Calculations on CdSnCl6 in R-3, rhombohedral with optB88-vdW yield a theoretical smallest direct gap of 1.396 eV. With AM05, we obtain for Mg3ZnTi2Si2O12 in P1, triclinic (in the unit cell of Mg3ZnGe2Si2O12) a theoretical smallest direct gap of 3.570 eV. Calculations on Pb2SeS3 in Pmc21, orthorhombic with LAK yield a theoretical smallest direct gap of 1.256 eV. Calculations on BiPTe2S4 in P1, triclinic with GGA-PBEsol yield a theoretical smallest direct gap of 1.173 eV. With r²SCAN, we obtain for LiLa2NbO6 in P21/c (+2.4% biaxial strain in the (001) plane, other dimensions held) a theoretical smallest direct gap of 3.998 eV. Calculations on Ba2WO5 in Pnma (+2.25% shear strain between [001] and [100]) with MS-B86bl yield a theoretical smallest direct gap of 3.140 eV. When unstrained Ba2WO5 (Pnma) is measured, the band gap is 3.9 eV (powder, UV-vis diffuse reflectance). Calculations on matlockite-type bismuth(III) oxybromide with vdW-DF2 yield a theoretical smallest direct gap of 2.146 eV. In experiments on it, the smallest direct gap is 3.0 eV (293 K, optical absorption). Calculations on Sc6S2OSe6 in Imm2 with HSE yield a theoretical smallest direct gap of 3.385 eV. Calculations on MgZnTe2 in Pm, monoclinic with TPSSh yield a theoretical smallest direct gap of 2.404 eV. Calculations on Mo2Se3Te in P-6m2, hexagonal with HSE06+D3(BJ) yield a theoretical smallest direct gap of 1.154 eV. As measured, Mo2Se3Te (alloy, P63/mmc) has an optical gap of 1.42 eV (1 layer, photoluminescence peak). Calculations on CaSnC2O6 in R-3, rhombohedral ((0001) in-plane biaxial strain of +3%) with GGA-PBEsol yield a theoretical smallest direct gap of 3.711 eV. With DD-RSH-CAM+SOC, we obtain for SbPbF7 in P-1, triclinic a theoretical smallest direct gap of 7.913 eV.